Calculated properties

## Ta2O5 [Pmmn]
r²SCAN results
average volume per atom: 13.8 A^3/atom
measured: Ta2O5 (Pmmm): volume 12.73 Å³/atom (diffraction)